According to PBE0, orthorhombic CsGdZnTe3 [Cmcm] (remark: in its own antiferromagnetic order) has a magnetic moment of 0.00 μB per atom.
According to LDA, Heusler alloy Ru2TiGe has a formation energy per atom of -0.72 eV per atom.
According to PBE0, filled skutterudite CeOs4P12 has a computed smallest direct gap of 0.85 eV. In the lab, it shows an optical gap of 0.3 eV (filled skutterudite, optical).
According to HSEsol, trigonal Te [P3121] has a computed electronic band gap of 0.64 eV. Experimentally, Te (P3121) has a band gap of 0.33 eV (298 K).
At the PBEsol level, dwornikite (NiSO4·H2O) shows a shear modulus (isotropic average) of 36.1 GPa, an isotropic Young's modulus of 92.4 GPa, an isotropic Poisson's ratio of 0.281, an elastic modulus C11 of 179 GPa, an elastic modulus C12 of 72.1 GPa and an elastic modulus C13 of 43.4 GPa.
At the r2SCAN+D4 level, monoclinic Pb2NbO2(SeO3)2Cl [P21] shows a formation energy per atom of -1.61 eV per atom.
At the OFR2 level, kalininite (ZnCr2S4) shows a unit-cell parameter a of 9.912 Å. When it is measured, a = 9.983 Å (cubic spinel, powder, 300 K, X-ray diffraction).
According to vdW-DF-cx, alpha-GeSe [Pnma] has a cell volume per atom of 22.4 Å³/atom. When it is measured, the volume is 22.91 Å³/atom (diffraction).